Simulation summary

SrPtSn3 (I4mm) / DFT (r2SCAN) / V/N: 26.3 Å³ per atom
Rb2Hg3ZnF12 (R-3m) / DFT (r2SCAN) / V/N: 19.0 Å³ per atom
PbSeO4 (I4_1/a) / DFT (r2SCAN) / V/N: 14.4 Å³ per atom [lab value: PbSeO4 (Pnma): volume = 14.37 Å³/atom (diffraction)]
Y4ZrP5 (I4/mmm) / DFT (r2SCAN) / V/N: 21.9 Å³ per atom
LaFe3Si2 (P6_3/mmc) / DFT (r2SCAN) / V/N: 16.3 Å³ per atom
La2PtCu3Ge4 (P-4m2) / DFT (r2SCAN) / V/N: 18.5 Å³ per atom
MnIn(BF4)2 (P-3m1) / r2SCAN+U / V/N: 16.0 Å³ per atom
Y2Sc3Pt2 (C2/m) / DFT (r2SCAN) / V/N: 23.5 Å³ per atom
LiAg3Te2 (C2/m) / DFT (r2SCAN) / V/N: 24.5 Å³ per atom
Fe2RhPd5 (Pbam) / DFT (r2SCAN) / V/N: 14.3 Å³ per atom
Ti6O (Cmmm) / DFT (r2SCAN) / V/N: 14.9 Å³ per atom [lab value: Ti6O (P-31m): volume = 15.43 Å³/atom (diffraction)]
La2Pt6GaB (I4mm) / DFT (r2SCAN) / V/N: 18.3 Å³ per atom
RbPd(SO4)2 (P-1) / DFT (r2SCAN) / V/N: 14.7 Å³ per atom
C6H4AgN3O3 (P21/c) / r2SCAN+rVV10 / V/N: 11.0 Å³ per atom
La3AlSn3 (C2/m) / DFT (r2SCAN) / V/N: 29.6 Å³ per atom
AcRuTlH6 (P3m1) / DFT (r2SCAN) / V/N: 11.7 Å³ per atom